In experiments on AgGaS2 (I-42d), the band gap is 2.62 eV (298 K). Calculations on AgGaS2 (space group P3m1) with DD-RSH-CAM yield a calculated band gap of 2.02 eV.
Measurements on SiSe2 (Ibam) find a volume of 28.28 Å³/atom (diffraction). With LDA, we obtain for monoclinic SiSe2 (space group Cc) a cell volume per atom of 25.6 Å3/atom.
Calculations on trigonal SnZnSeO6 (space group P312) with LDA yield an isotropic shear modulus μ (Hill approximation) of 50.27 GPa, an E_VRH of 136.0 GPa, an elastic stiffness constant C11 of 311.7 GPa, an elastic stiffness constant C12 of 165.6 GPa and an elastic stiffness constant C13 of 77.51 GPa.
Calculations on rhombohedral Al2In5As4P3 (space group R3m) (+4.5% shear strain between [1-100] and [0001]) with r2SCAN yield a frequency of the lowest Γ-point optical mode (negative values denote imaginary frequencies) of 28.25 cm^-1.